{"formula": "β-indium(II) selenide", "case": "-2% [0001] uniaxial strain", "lab value": "InSe (P63/mmc): band gap = 1.34 eV (as the energy of the lowest free exciton, at 17 K, by optical absorption, on a single crystal)", "xc": "evGW@r2SCAN", "theoretical lowest direct band-gap energy E_dir [eV]": 1.332}
{"formula": "4H-germanium carbide", "case": "-4.5% [0001] uniaxial strain", "xc": "HSE", "theoretical lowest direct band-gap energy E_dir [eV]": 3.528, "hole effective mass (harmonic mean over directions) [m_e]": 0.383}
{"formula": "CuAu-type copper indium disulfide", "case": "biaxially strained by +0.8% in the (001) plane", "lab value": "unstrained CuInS2 (chalcopyrite, I-42d): band gap = 1.54 eV", "xc": "PBE0", "theoretical lowest direct band-gap energy E_dir [eV]": 1.271, "median photon energy of the optical transitions [eV]": 6.000}
{"formula": "monoclinic Ca2Ti2SnO8", "sg": "C2/m, No. 12", "case": "+3% [001] uniaxial strain", "xc": "DD-RSH-CAM", "theoretical lowest direct band-gap energy E_dir [eV]": 6.505}